Calculated properties

With HSE06, we obtain for Rb4Pd2Se3S (Cm) a computed energy gap of 1.96 eV. With mBEEF, we obtain for Ta4Nb3 (R-3m) a computed energy gap of 0.00 eV. With PBEsol, we obtain for vacancy-ordered double perovskite Rb2SnBr6 (Fm-3m) (+1.5% biaxial strain in the (001) plane) a computed energy gap of 1.12 eV. With mBJ, we obtain for Na2AgAs (Cmcm) (on the lattice of Na2AgSb) a computed energy gap of 1.54 eV. With B1WC, we obtain for stishovite (silicon dioxide) (-2% strain applied along the [100] axis) a computed energy gap of 7.45 eV. Measurements on unstrained SiO2 (P42/mnm) find an optical gap of 8.75 eV (single crystal, 290 K, optical absorption threshold). With r²SCAN, we obtain for WNb2 (P-1) (lattice parameters set to WMo2 values) a computed energy gap of 0.00 eV. Calculations on SrCu2O2 (I41/amd) (+2% strain applied along the [001] axis) with TM yield a computed energy gap of 1.63 eV. When unstrained SrCu2O2 (tetragonal, I41/amd) is measured, the band gap is 3.3 eV (direct). Calculations on VGeAs (I4mm) with GW (G0W0@PBEsol) yield a computed energy gap of 0.00 eV. With LDA, we obtain for MgCdZn2Te4 (P-42m) a computed energy gap of 1.02 eV. With SCAN, we obtain for TaNi (P4/nmm) (lattice parameters set to TaPd values) a computed energy gap of 0.00 eV. With GW (G0W0@r²SCAN), we obtain for SrCd2F6 (P-31m) a computed energy gap of 7.50 eV. Calculations on BiGaO3 (Cm) (ε_biax = +1% in the (001) plane) with HSE06 yield a computed energy gap of 3.54 eV. With PBEsol, we obtain for InAlAsBi (P-4m2) (lattice parameters set to InAlAsSb values) a computed energy gap of 0.00 eV. Calculations on BaMg3La2 (P4/mmm) (-4.5% strain applied along the [110] axis) with LDA yield a computed energy gap of 0.00 eV. With r²SCAN+rVV10, we obtain for As2S2Te (R3m) a computed energy gap of 0.90 eV. With HSE06, we obtain for In3Al2N5 (R3m) a computed energy gap of 1.34 eV. In experiments on Al0.40In0.60N (alloy, P63mc), the optical gap is 2.3 eV (film, 298 K, apparent gap, high residual carrier concentration, optical transmittance). With PBEsol, we obtain for Mg2CdZnSe4 (Cm) (+1.6% biaxial strain in the (001) plane, other dimensions held) a computed energy gap of 1.43 eV. With PBEsol+U, we obtain for CsCoSe2 (C2/m) a computed energy gap of 0.79 eV. With M06-SX, we obtain for mercury(I) bromide (I4/mmm) a computed energy gap of 3.45 eV. With MS0, we obtain for ScIn4N5 (I-4m2) a computed energy gap of 0.35 eV. With r²SCAN+SOC, we obtain for Ba3SrIn4N4 (I4mm) a computed energy gap of 0.00 eV. With HSE06, we obtain for TiAlC2 (P-6m2) a computed energy gap of 0.00 eV. Calculations on CsRbAg2Te2 (P-3m1) with DD-r²SCANH yield a computed energy gap of 1.33 eV. Calculations on VW2N3 (P-62c) with LDA yield a computed energy gap of 0.00 eV. With HISS, we obtain for KRbLaYTe4 (P2/m) a computed energy gap of 2.37 eV. Calculations on Co2PtNi (I4/mmm) with HSE06 yield a computed energy gap of 0.00 eV. With SCAN+rVV10, we obtain for Ti3Ga (Pmmn) a computed energy gap of 0.00 eV. Calculations on Ni5Pd3Ag2 (C2) with PBEsol (remark: doubtful: it relaxed to a cell whose proportions differ from the given one's by over 8%) yield a computed energy gap of 0.00 eV. Calculations on Ga7P5Sb2 (R3m) (lattice parameters set to In7P5Sb2 values) with PBEsol+D3(BJ) yield a computed energy gap of 0.00 eV. Calculations on CaCoS2O8 (C2/m) with PBEsol+SOC yield a computed energy gap of 0.36 eV. With PBEsol+DMFT, we obtain for CoPdNi2 (R3m) (ε_biax = -1.2% in the (0001) plane) a computed energy gap of 0.00 eV. Calculations on PdS2Cl6 (P-1) with EV93 yield a computed energy gap of 1.73 eV.